Simulation summary

We ran RPBE on the (110) B2 PdAl surface (6.5 Å film) and found that its E_surf is 1.07 J/m^2. When Bi2Sb2Se3Te3 (C2/m) is calculated with PBE+D3(BJ), the E_f is -0.25 eV per atom. We ran MACE-MPA-0+D3(BJ) (machine-learned potential) on orthorhombic Ti2N2ClBr (Pmm2, #25) and found that its volume per atom is 17.3 A^3/atom. When the point defect Ag_i^0 in trigonal Ca3Ag3As2P (P31m, #157) (27-atom cell, from the pure elements) is calculated with DFT (PBE) (remark: doubtful: it includes the strain energy of another functional's geometry), the defect formation energy is 3.93 eV. We ran DFT (LDA) on a sheet of orthorhombic GeS (Pnma) (1 layer) (remark: doubtful: it relaxed to a cell whose proportions differ from the given one's by over 8%) and found that its CBM depth below vacuum is 3.47 eV. When GeS (Pnma) is measured, the electron affinity is 4.11 eV (photoemission ionisation energy minus band gap). When the (110) γ-CuI surface (10.5 Å film) is calculated with optB86b-vdW+U (remark: doubtful: it includes the strain energy of another functional's geometry), the E_surf is 0.27 J/m^2. We ran SevenNet-l3i5 (machine-learned potential) on rhombohedral Al3GaO6 (R3, #146) and found that its E_f is -2.71 eV per atom. When hexagonal NbZrN2 (P-6m2, #187) is calculated with PET-MAD-S 1.6 (machine-learned potential), the E_f is -1.66 eV per atom. When BaSrCu4B4O12 (I422) is calculated with SCAN (remark: not the ground state), the magnetization M is 0.18 μB/atom. We ran DFT (PBE) on a 2D form of SnGeRhVTe6 (remark: doubtful) and found that its vacuum work function is 4.74 eV. We ran PET-OMat-S (machine-learned potential) on HgTe (F-43m) and found that its volume per atom is 37.1 A^3/atom. In the lab, it shows a volume of 34.01 Å³/atom (diffraction). We ran DFT (PBEsol) on the point defect V_Co^0 in cubic CoAu3 (Pm-3m, #221) (32-atom cell) and found that its mean density of states in a window of roughly ±0.4 eV centred on EF is 1.050 states/eV per atom, its degree of spin polarisation around EF is -17.05 %, its total magnetic moment per cell is 1.344 μ_B and its maximum local spin moment is 1.861 μ_B.